Calculated properties

1. Na8GdGa5Ge6O24(BH4)2 (space group P-4): PBE0 computed band gap 6.16 eV
2. Mg15SrO16 (space group Im-3m): HSE06 computed band gap 6.07 eV
3. OsRu2W (space group Cmcm): r²SCAN formation energy -0.05 eV per atom
4. Cu3AsS4 (space group I-42m): HSE06 computed band gap 1.19 eV; vs lab value: band gap 1.2 eV
5. ZnCuPS4 (100) surface (space group I-4): r²SCAN surface energy 0.34 J/m²
6. RuSn5Cd6Cu11SiTe18Se6 (space group P1): r2SCAN+rVV10 largest atomic moment 1.66 μB, magnetisation 0.00 T, lead of parallel spins over the best other order -7 meV per magnetic atom
7. SrTl2Te2 (space group P-3m1): optB86b-vdW density 6.62 g/cm³, energy above competing phases 49 meV/atom
8. Ge3TeSe2 (space group P3m1): r2SCAN+rVV10 magnetic moment 0.00 μB per atom
9. BeZnS2 (space group I-42d): HSE06 with spin-orbit coupling where it matters, at 300 K density-of-states mass of the holes in HSE06 1.16 mₑ
10. VMnCuO4 (010) surface (space group Cmcm), on: cation: r²SCAN adsorption energy of CO on a metal or metalloid ion -0.77 eV, adsorption energy of H2O on a metal or metalloid ion -0.87 eV, adsorption energy of CO on a metal or metalloid ion less that of H2O 0.11 eV
11. W2TaTi2C5 (space group P63/mmc): r²SCAN volume 10.4 Å³ per atom
12. Cs2SnTe3 (space group Cmce): r2SCAN+rVV10 density 4.99 g/cm³, energy above competing phases 7 meV/atom, cohesive energy 2.96 eV/atom
13. HfBi12O20 (space group R3): r²SCAN volume 17.5 Å³ per atom
14. IrRu2W (space group Cmcm): r²SCAN magnetic moment 0.00 μB per atom
15. HfCu2K2Te4 (space group P42/mcm): HSE06 computed least direct gap 2.10 eV
16. 1T-PdTe2: a learned potential, on slabs that it relaxed and DFT didn't mean surface energy of the equilibrium shape, from slabs that a learned potential relaxed and DFT didn't 0.58 J/m², share of the equilibrium shape on its main form of face, from slabs that a learned potential relaxed and DFT didn't 34 %, flatness of the equilibrium shape, from slabs that a learned potential relaxed and DFT didn't 1.52, elongation of the equilibrium shape, from slabs that a learned potential relaxed and DFT didn't 1, sphericity of the equilibrium shape, from slabs that a learned potential relaxed and DFT didn't 0.90
17. GdBiV5O14(PO4) (space group P1): r²SCAN density 4.19 g/cm³, energy above competing phases 60 meV/atom, cohesive energy 5.75 eV/atom
18. Y2CaO4 (space group Fd-3m): HSE06 computed least direct gap 5.93 eV, computed band gap with spin-orbit coupling 5.81 eV
19. ScAl7O12 (space group R3): r²SCAN formation energy -3.34 eV per atom
20. CdCuGeO4 (010) surface (space group Pnma): the study of adsorption in HSE06+D4 (starting from r2SCAN's structures) adsorption energy of OH by HSE06+D4 1.37 eV
21. CdCaSrF6 (space group P-3m1): r²SCAN formation energy -3.65 eV per atom
22. Sn5ZrZnO13 (space group C2/m): HSE06 computed least direct gap 3.03 eV, computed band gap with spin-orbit coupling 3.03 eV, density 6.34 g/cm³, energy above competing phases 51 meV/atom
23. Bi4Sc5Te (space group I4/m): r2SCAN+rVV10 bulk modulus 67 GPa
24. Bi4RhNi (space group P2/m): r²SCAN density 11.28 g/cm³, energy above competing phases 26 meV/atom, cohesive energy 3.29 eV/atom, states at Fermi level 0.39 per eV per atom
25. Zn3MgO4 (space group R3m): an optimally tuned hybrid (PBE-based) tuned share of exact exchange at short range 33.7 %, spread of the Wannier function that it's tuned on 0.89 Å²
26. BiAuO3 (space group Pnma): HSE06+D3 computed band gap 2.02 eV
27. Ta16Al7LiO48 (space group Fmmm): r²SCAN volume 10.8 Å³ per atom
28. BeMgSi2N4 (100) surface (space group I-4): r²SCAN surface energy 2.80 J/m²
29. B5Se2S3 (space group R-3m): r2SCAN+rVV10 bulk modulus 56 GPa
30. SrO (01-12) surface (space group P-3m1): RPBE (remark: on (01−12), C next to Sr, H to O and Sr) barrier to splitting gaseous CH4 in RPBE 0.56 eV, transition-state energy for splitting CH4 in RPBE 0.56 eV
31. Mg25Al2O28 (space group C2/m): r²SCAN shear modulus 129 GPa, Young's modulus 309 GPa
32. Ti3AlO8 (space group P-1), spin-unpolarized: r2SCAN+U formation energy -3.07 eV per atom